First-principles data

OsMo₂Ti₈ [C2/m, no. 12] by DFT-r2SCAN -> compression modulus 153 GPa
SnPdZr [Pnma, no. 62] by DFT-r2SCAN -> compression modulus 131 GPa
Mo₁₁Hf₆PdO₄₈ [Cm, no. 8] by r2SCAN+rVV10 -> compression modulus 38 GPa
α-quartz GeO₂ by r2SCAN+rVV10 -> compression modulus 44 GPa; vs observed: bulk modulus = 39.2 GPa (single crystal, high-pressure single-crystal X-ray diffraction)
Ir₅TiSc₂B₂ [P4/mbm, no. 127] by DFT-r2SCAN -> compression modulus 252 GPa
Mg₂SeS [I4̄2d, no. 122] by r2SCAN+rVV10 -> compression modulus 56 GPa
Zn₅Ba [Cmcm, no. 63] by r2SCAN+rVV10 -> compression modulus 61 GPa
ZrHf₂P [Cmcm, no. 63] by DFT-r2SCAN -> compression modulus 138 GPa
Sn₂Sc₆O [Fm3̄m, no. 225] by r2SCAN+rVV10 -> compression modulus 87 GPa
orthorhombic Nd₂S₃ by DFT-r2SCAN -> compression modulus 80 GPa
BaMoAs₂O₈ [C2/m, no. 12] by DFT-r2SCAN -> compression modulus 58 GPa
Y3Pd3InAl2 [Amm2] by r2SCAN+rVV10 -> compression modulus 102 GPa